Calculated properties

We ran r²SCAN on zinc blende indium bismuthide and found that its unit cell dimension a is 6.758 Å, its mass density is 6.968 g cm⁻³, its mean nearest-neighbour (NN) spacing is 2.926 Å and its mean Bi–neighbor distance (4 nearest neighbors) is 2.926 Å.
We ran r²SCAN+D3(BJ) on phosphorus replacing selenium (PSe) (site 4 of 7) in trigonal Hf₄Se₇Te (P3m1, trigonal) (substitution level 1/21) and found that its unit cell dimension a is 3.763 Å, its unit cell dimension c is 24.84 Å, its average distance from the impurity site to the 3 nearest atoms is 2.531 Å and its ΔV_atom/V_atom is -1.336 %.
When germanium replacing manganese (GeMn) in tetragonal CuMn₂S₄ (I4₁/amd, tetragonal) (substitution level 1/8) is calculated with r²SCAN, the unit cell dimension a is 7.011 Å, the unit cell dimension c is 9.894 Å, the average distance from the impurity site to the 6 nearest atoms is 2.434 Å and the ΔV_atom/V_atom is 0.412 %.
When niobium replacing scandium (NbSc) in cubic YScPt₂ (Fm-3m, cubic) (substitution level 1/8) is calculated with r²SCAN, the unit cell dimension a is 6.783 Å, the average distance from the impurity site to the 8 nearest atoms is 2.777 Å and the ΔV_atom/V_atom is 0.150 %.
We ran r²SCAN on zirconium replacing tantalum (Zr_{Ta}) (next to 4 Ge and 1 Si) in tetragonal Ta₂V₂GeSi (P4mm, tetragonal) (substitution level 1/8) and found that its unit cell dimension a is 3.572 Å, its unit cell dimension c is 7.059 Å, its average distance from the impurity site to the 5 nearest atoms is 2.673 Å and its ΔV_atom/V_atom is 1.245 %.
We ran r²SCAN on Y8FeGa2 (C2/m) and found that its unit cell dimension a is 18.24 Å, its unit-cell parameter b is 5.001 Å, its unit cell dimension c is 6.602 Å, its mass density is 5.198 g cm⁻³, its mean nearest-neighbour (NN) spacing is 2.910 Å and its interaxial angle β in the conventional cell is 105.9 °.
When tetragonal Mg₂CdZnO₄ (P-4m2, tetragonal) is calculated with HSE06, the unit cell dimension a is 3.313 Å and the unit cell dimension c is 9.363 Å.
We ran PBEsol on orthorhombic TbNiAl₂ (Cmcm, orthorhombic) and found that its unit cell dimension a is 4.038 Å, its unit-cell parameter b is 9.979 Å, its unit cell dimension c is 6.833 Å, its mass density is 6.552 g cm⁻³, its mean nearest-neighbour (NN) spacing is 2.520 Å and its smallest interatomic separation is 2.440 Å. Measurements on it find a = 4.042, b = 10.263, c = 6.893 Å (polycrystal, X-ray powder diffraction, on the paper's own axes).
When rhombohedral barium manganite (R3m, rhombohedral) is calculated with r²SCAN, the unit cell dimension a is 5.664 Å and the unit cell dimension c is 20.88 Å.
When rhombohedral Mg₄Zn₃ (R-3, rhombohedral) is calculated with r²SCAN, the unit cell dimension a is 12.32 Å and the unit cell dimension c is 5.768 Å.
We ran r²SCAN on Rh2Sb (Pnma) and found that its unit cell dimension a is 5.794 Å, its unit-cell parameter b is 4.174 Å, its unit cell dimension c is 7.973 Å, its mass density is 11.28 g cm⁻³, its mean nearest-neighbour (NN) spacing is 2.604 Å and its smallest interatomic separation is 2.579 Å. In the lab, it shows a = 5.736, b = 4.181, c = 7.949 Å (diffraction, on the paper's own axes).
When yttrium replacing lanthanum (YLa) in orthorhombic LaScC (Pmmn, orthorhombic) (substitution level 1/12) is calculated with r²SCAN, the unit cell dimension a is 3.557 Å, the unit-cell parameter b is 4.624 Å, the unit cell dimension c is 8.424 Å, the average distance from the impurity site to the 2 nearest atoms is 2.419 Å and the ΔV_atom/V_atom is -1.034 %.
We ran r²SCAN on trigonal Pb₃Se₂Te (P-3m1, trigonal) and found that its unit cell dimension a is 4.453 Å, its unit cell dimension c is 10.89 Å, its mass density is 8.052 g cm⁻³, its mean nearest-neighbour (NN) spacing is 3.125 Å and its smallest interatomic separation is 3.101 Å.
When chlorine replacing selenium (ClSe) in triclinic HfSnS₃Se (P-1, triclinic) (substitution level 1/4) is calculated with r²SCAN+D3(BJ), the unit cell dimension a is 3.654 Å, the unit-cell parameter b is 6.337 Å, the unit cell dimension c is 12.53 Å, the average distance from the impurity site to the 3 nearest atoms is 2.657 Å and the ΔV_atom/V_atom is -1.224 %.
We ran r²SCAN on Mn substituting for V in VW2 (I4/mmm) (1 in 9) and found that its unit cell dimension a is 3.101 Å, its unit cell dimension c is 9.270 Å, its average distance from the impurity site to the 8 nearest atoms is 2.650 Å and its ΔV_atom/V_atom is -0.396 %.
We ran r²SCAN on monoclinic MgSc₂CSn (P2/m, monoclinic) and found that its unit cell dimension a is 4.373 Å, its unit-cell parameter b is 4.547 Å and its unit cell dimension c is 4.546 Å.
We ran r²SCAN on boron replacing carbon (B_{C}) (site 1 of 2) in trigonal V₈Ga₂C₃N₃ (P-3m1, trigonal) (16.7% B doping) and found that its unit cell dimension a is 2.926 Å, its unit cell dimension c is 22.24 Å, its average distance from the impurity site to the 6 nearest atoms is 2.118 Å and its ΔV_atom/V_atom is 0.450 %.
We ran r²SCAN on zinc replacing indium (ZnIn) in tetragonal ScAg₂In₄ (P4/mmm, tetragonal) (substitution level 1/16) and found that its unit cell dimension a is 4.653 Å, its unit cell dimension c is 7.045 Å, its average distance from the impurity site to the 11 nearest atoms is 3.039 Å and its ΔV_atom/V_atom is -1.245 %.
We ran r²SCAN on cadmium replacing indium (CdIn) in antiperovskite Co₃InN (substitution level 1/7) and found that its unit cell dimension a is 3.822 Å, its average distance from the impurity site to the 12 nearest atoms is 2.722 Å and its ΔV_atom/V_atom is 0.041 %.
We ran r²SCAN on cubic Cu₆ZnO₈ (Fm-3m, cubic) and found that its unit cell dimension a is 9.024 Å, its mass density is 5.195 g cm⁻³, its mean nearest-neighbour (NN) spacing is 1.905 Å and its mean Cu–neighbor distance (4 nearest neighbors) is 1.883 Å.
When Ba3FeSb2O6 (P-3m1) is calculated with r²SCAN (remark: not the ground state), the unit cell dimension a is 5.834 Å and the unit cell dimension c is 6.951 Å.
We ran r²SCAN on barium replacing rubidium (BaRb) in rhombohedral RbYS₂ (R-3m, rhombohedral) (substitution level 1/7) and found that its unit cell dimension a is 4.068 Å, its unit cell dimension c is 22.61 Å, its average distance from the impurity site to the 6 nearest atoms is 3.220 Å and its ΔV_atom/V_atom is -1.457 %.
We ran r²SCAN on tin replacing silver (SnAg) in chalcopyrite silver gallium selenide (I-42d, tetragonal) (substitution level 1/8) and found that its unit cell dimension a is 6.109 Å, its unit cell dimension c is 11.03 Å, its average distance from the impurity site to the 4 nearest atoms is 2.879 Å and its ΔV_atom/V_atom is 3.446 %.
When trigonal sodium hexachloromolybdate(III) (P-31c, trigonal) is calculated with r²SCAN, the unit cell dimension a is 6.849 Å and the unit cell dimension c is 12.28 Å. Experimentally, it has a = 6.871, c = 12.253 Å (single crystal, 293 K, single-crystal X-ray diffraction).
When orthorhombic WMoSeTe₃ (Pmm2, orthorhombic) is calculated with r²SCAN+rVV10, the unit cell dimension a is 3.483 Å, the unit-cell parameter b is 14.00 Å and the unit cell dimension c is 6.027 Å.
We ran r²SCAN on Bi substituting for Ca in CaAg2Se2 (P-3m1) (1 in 6) and found that its unit cell dimension a is 4.339 Å, its unit cell dimension c is 7.198 Å, its average distance from the impurity site to the 6 nearest atoms is 3.000 Å and its ΔV_atom/V_atom is 1.238 %.
When arsenic replacing silicon (AsSi) (3-fold site) in monoclinic Hf₃Ni₂Si₄ (C2/m, monoclinic) (substitution level 1/12) is calculated with r²SCAN, the unit cell dimension a is 9.603 Å, the unit-cell parameter b is 3.915 Å, the unit cell dimension c is 7.593 Å, the average distance from the impurity site to the 3 nearest atoms is 2.400 Å and the ΔV_atom/V_atom is 0.674 %.
When As substituting for Te (next to 4 Pb and 2 Sn) in PbSnSTe (P-1) (1 in 8) is calculated with PBEsol, the unit cell dimension a is 4.295 Å, the unit-cell parameter b is 7.352 Å, the unit cell dimension c is 7.454 Å, the average distance from the impurity site to the 6 nearest atoms is 2.952 Å and the ΔV_atom/V_atom is -1.801 %.
We ran r²SCAN on rhombohedral BaRhPt₂Ga₄ (R-3m, rhombohedral) and found that its unit cell dimension a is 4.267 Å and its unit cell dimension c is 29.20 Å.
When Zr substituting for Hf in Hf4AlP (I422) (1 in 16) is calculated with r²SCAN, the unit cell dimension a is 6.592 Å, the unit cell dimension c is 5.194 Å, the average distance from the impurity site to the 15 nearest atoms is 3.187 Å and the ΔV_atom/V_atom is 0.300 %.
We ran r²SCAN on nitrogen replacing carbon (NC) in tetragonal yttrium platinum borocarbide (I4/mmm, tetragonal) (11.1% N doping) and found that its unit cell dimension a is 3.777 Å, its unit cell dimension c is 10.79 Å, its average distance from the impurity site to the 2 nearest atoms is 1.417 Å and its ΔV_atom/V_atom is -0.160 %.
We ran PBEsol on rhombohedral KNdS₂ (R-3m, rhombohedral) and found that its unit cell dimension a is 4.120 Å, its unit cell dimension c is 21.66 Å, its mass density is 3.873 g cm⁻³, its mean nearest-neighbour (NN) spacing is 2.898 Å and its mean Nd–neighbor distance (6 nearest neighbors) is 2.799 Å. Experiment gives it a = 4.163, c = 21.9 Å (301 K, diffraction).